Computed values

Crystal	Symmetry	System	Method	Remark	Result	observed
InGaO$_3$	R-3	(0001) plane strained biaxially by +0.5%	HSE06@PBE	-	calculated smallest direct gap 3.435 eV	unstrained InGaO3 (β-Ga2O3 type, C2/m): band gap 3.3 eV (approximate)
Be$_3$Ti	R-3m	+0.8% strain applied along the [11-20] axis	PBEsol	-	volume 10.1 Å³ per atom	-
CdMg$_2$ZnO$_4$	Amm2	(001) plane strained biaxially by +1.2%	PET-OMAD-S (machine-learned potential)	-	energy relative to the unstrained cell 1.943 meV/atom; mean in-plane stress, positive in tension 1.942 GPa	-
tetragonal SrC$_2$	-	-1.5% strain applied along the [110] axis	PET-OMAD-S (machine-learned potential)	-	energy relative to the unstrained cell 1.194 meV/atom; uniaxial stress, positive in tension -1.445 GPa	-
Sn$_3$PbGe$_4$Si$_4$	Cm	-0.5% strain applied along the [010] axis	GFN1-xTB (tight binding)	-	volume 26.5 Å³ per atom	-
AlGaO3	R3c	+3.6% biaxial strain in the (0001) plane, other dimensions held	PBE0	-	calculated smallest direct gap 5.906 eV	AlGaO3 (alloy, R-3c): band gap 6.45 eV (film, XPS energy-loss onset)
In4SeS3	P-3m1	P-3m1 order with 0% unlike pairs	MACE-MPA-0+D3(BJ) (machine-learned potential)	-	energy relative to the P3m1 order -1.618 meV/atom	-
Pb$_4$SnSe$_5$	I4/mmm	(001) plane strained biaxially by +1.6%	LDA	doubtful: the gap is so narrow that the bands may be crossed or inverted	calculated smallest direct gap 0.055 eV	-
CoZnTe$_2$	R3m	-	r2SCAN+rVV10	-	magnetic moment 0.57 μB per atom	-
Ga$_2$AlSbAs$_2$	P3m1	-	WC	-	formation energy -0.23 eV per atom	-
InTaS$_2$Se$_2$	Pm	+1% (100) biaxial strain, out-of-plane dimension fixed	PET-MAD-S 1.6+D3(BJ) (machine-learned potential)	-	lowest optical phonon at the zone centre (negative if imaginary) -52.60 cm⁻¹	-
Ni$_8$As$_6$BiSb	Fmm2	-	r2SCAN+rVV10	-	density of states within about 0.4 eV of the Fermi level 0.563 states/eV per atom	-